PtP2SnSe6 (space group C2), -1% uniaxial strain along [001]
functional: DFT (LDA)
computed E_g: 0.50 eV

fluorite-type SnO2 (space group No. 225)
functional: DFT (LDA)
mean atomic volume: 10.6 Å3/atom
experiment: SnO2 (P42/mnm): volume 11.91 Å³/atom (diffraction)

MgZnO2 (space group Cm), +1.5% uniaxial strain along [001]
functional: DFT-PBE
computed E_g: 1.85 eV
experiment: Mg0.5Zn0.5O (alloy): band gap 4.5 eV (film)

trigonal ordered MoSe0.5S1.5 (space group No. 156), +0.8% equibiaxial strain in (0001)
functional: HSE06@PBE
computed E_g: 1.16 eV
experiment: MoSe0.5S1.5 (alloy, P63/mmc): optical gap 1.79 eV (1 layer, photoluminescence)